Calculated properties

* La4Ti3O12 in R-3, +2.4% biaxial strain in the (11-20) plane: DFT (PBEsol) computed band gap 2.96 eV [lab value: unstrained La4Ti3O12 (R-3): band gap = 3.9 eV (powder, diffuse reflectance)]
* Ta7In in Fm-3m: DFT (PBEsol) (remark: doubtful: the average over energy may be far from the value at the Fermi level itself, and can even change the other way) density of states within about 0.2 eV of the Fermi level 1.156 states/eV per atom